compound	space group	system	method	remark	result	experiment
HfTiO4	C2/m	-	PBE0	-	theoretical largest energy gap near the Fermi level 5.591 eV; theoretical E_LUMO − E_HOMO 5.591 eV	HfTiO4 (orthorhombic, Pbcn): optical gap = 3.42 eV (film, annealed, indirect allowed transition, XPS Hf:Ti 0.38:0.62, optical absorption)
Al3PAs2	Imm2	-	MACE-MPA-0 (machine-learned potential)	-	atomic volume 22.4 A^3/atom	-
TiNb3Mo2C3	P3m1	N substituting for C (next to 3 Mo and 3 Nb), 16.7% N	PBE	-	N(E) within ~0.4 eV of EF 0.553 states/eV per atom	-
Pd2GeSi	Pmn21	(100) slab, 5.2 Å thick layer	LDA	doubtful: it includes the strain energy of another functional's geometry	specific surface energy 1.40 J m-2	-
AlGaN2	P3m1	(11-20) slab, 7.9 Å thick layer	vdW-DF	-	E_vac − E_VBM 5.73 eV	-
Sn3GeSi2N8	Pm	-	LAK	doubtful: it includes the strain energy of another functional's geometry	E_form -0.27 eV/atom	-
Ga2SeS	P63mc	P(S) defect, (0001)-oriented, in-plane biaxial strain of -1.5%, 1 of 8 sites doped	SCAN	doubtful: it includes the strain energy of another functional's geometry	substitutional energy 2.00 eV	-
PdCs2I2Br4	I4/mmm	-	r2SCAN	-	atomic volume 36.8 A^3/atom	volume = 36.38 Å³/atom (diffraction)